First-principles data

1. BaSrBi<sub>2</sub>O<sub>2</sub>S<sub>3</sub> (Cm, no. 8): DFT (LDA) formation enthalpy -1.80 eV atom⁻¹
2. PTaO<sub>4</sub> (Amm2, no. 38): MACE-MPA-0+D3(BJ) (machine-learned potential) B<sub>0</sub> 121 GPa
3. half-Heusler HfPtGe, biaxial ε<sub>∥</sub> = +0.8%, (111) plane: DFT (LDA) computed electronic band gap 0.94 eV
4. Sn<sub>2</sub>HfSiO<sub>8</sub> (C2/m, no. 12): hybrid DFT (HSE06) computed electronic band gap 4.27 eV
5. Heusler Co2MnGa (Fm-3m), +1.6% uniaxial strain along [110]: hybrid DFT (HSE06) (remark: doubtful; without LO-TO splitting) ω<sub>max</sub>(Γ) 255 1/cm [observed: Co2MnGa (Fm-3m): highest zone-centre phonon 260 cm⁻¹ (film, room-temperature infrared reflectance and transmittance)]
6. tungstenite (WS<sub>2</sub>) (P6<sub>3</sub>/mmc, no. 194), +2.25% uniaxial strain parallel to [11-20]: vdW-DF-cx computed lowest direct bandgap 1.727 eV [observed: unstrained WS2 (P63/mmc): smallest direct gap 1.97 eV (spectroscopic ellipsometry)]
7. MnNi3Ga2 (P-3m1): DFT (PBEsol) isotropic aggregate V<sub>S</sub> 2.421 km/s, Debye characteristic temperature from elastic data 357.5 K
8. Ga4SiO8 (C2/m), +4.5% biaxial strain in the (001) plane, other dimensions held: DFT (PBEsol) E<sub>strain</sub> 51.62 meV/atom, average in-plane stress (σ<sub>xx</sub> + σ<sub>yy</sub>)/2 (tensile > 0) 15.93 GPa
9. TiAuIn<sub>2</sub> (P4/mmm, no. 123): optB88-vdW lowest zone-center optical phonon frequency (negative if imaginary) 48.68 1/cm
10. Sr<sub>4</sub>Ga<sub>6</sub>O<sub>12</sub>Te (I-43m, no. 217): DFT (r2SCAN) computed electronic band gap 2.56 eV
11. Ti<sub>3</sub>Ge (Pm-3n, no. 223): AM05 computed electronic band gap 0.00 eV
12. MgCd4S2Se3 (R3m), -3% uniaxial strain along [0001]: DFT (r2SCAN) average lateral strain 0.936 %